GGA-PBEsol predicts that MgGaP2C2 in Pmm2, #25 has a theoretical bandgap of 0.00 eV.
HSEsol predicts that GaScAl2O6 in Imm2, #44 has a theoretical bandgap of 4.41 eV.
GGA-PBEsol gives LaGe2TaO8 in I-4m2, #119 a theoretical bandgap of 2.89 eV.
HSE gives TiSi5C6 in P3m1, #156 a theoretical bandgap of 1.61 eV.
GW (G₀W₀@PBE) gives FeMg3S8 in R-3, #148 (-4.5% isotropic strain within the (11-20) plane) a theoretical bandgap of 0.98 eV.
LDA gives β-quartz GeO2 a theoretical bandgap of 3.55 eV. As measured, GeO2 (rutile, P42/mnm) has a band gap of 4.68 eV.
GGA-PBE gives CsAu3Se2 in P-3m1, #164 (using the RbAu3Se2 cell parameters) a theoretical bandgap of 1.83 eV.
r²SCAN predicts that K2CaSiO4 in I-42m, #121 has a theoretical bandgap of 3.95 eV.
vdW-DF-cx predicts that ZnGeN2 in Ima2, #46 (at a pressure of 5 GPa) has a theoretical bandgap of 0.00 eV. When ZnGeN2 (Pna21) at ambient pressure is measured, the band gap is 3.4 eV (direct).
r²SCAN predicts that PdAuPb4 in I422, #97 (+2.4% isotropic strain within the (001) plane) has a theoretical bandgap of 0.00 eV.
GW (G₀W₀@PBEsol) gives Ca2AlTaO6 in I4/m, #87 a theoretical bandgap of 6.08 eV.
HSE06@PBE gives Au2O3 in Fdd2, #43 a theoretical bandgap of 2.50 eV.
revPBE gives cubic BaSnO3 in Pm-3m, #221 ([001] axis strained by -1.5%, remaining dimensions unchanged) a theoretical bandgap of 0.63 eV. As measured, unstrained BaSnO3 (cubic perovskite, Pm-3m) has a band gap of 2.95 eV (single crystal, optical transmission).
LDA predicts that cubic BAs in F-43m has a theoretical bandgap of 1.20 eV. As measured, it has a band gap of 1.82 eV (zincblende).
r2SCAN+D3(BJ) predicts that ordered GaTe0.25Se0.25S0.5 in P3m1, #156 (-3% equibiaxial strain in (0001), other strain components zero) has a theoretical bandgap of 0.35 eV.
LDA gives Ge2As2Te5 in P-3m1, #164 (at a pressure of 0.5 GPa) a theoretical bandgap of 0.18 eV.
HSE gives Sb2Te3 in R-3m (-3% biaxial strain in the (0001) plane) a theoretical bandgap of 0.00 eV. In the lab, unstrained Sb2Te3 (R-3m) shows a band gap of 0.3 eV (300 K).
GGA-PBE gives antiperovskite Ca3NBi a theoretical bandgap of 0.34 eV.
GGA-PBEsol predicts that Nb2CN in P-3m1, #164 (P-3m1 configuration, 8% heteroatomic pairs) has a theoretical bandgap of 0.00 eV.
B3LYP gives SnSi2O6 in C222, #21 (at a pressure of 3 GPa) a theoretical bandgap of 5.43 eV.
LDA gives a 2D sheet of MnTe a theoretical bandgap of 0.00 eV.
GGA-PBE predicts that SrHfCO in R3m, #160 (-0.8% isotropic strain within the (0001) plane) has a theoretical bandgap of 0.88 eV.
HSE06@PBE predicts that ordered Hg0.25Cd0.75S in P3m1, #156 (using the HgZn3S4 cell parameters) has a theoretical bandgap of 1.80 eV.
LAK predicts that Pb2ZrNbO6 in P4/mmm (+1.5% uniaxial strain along [110]) has a theoretical bandgap of 0.00 eV.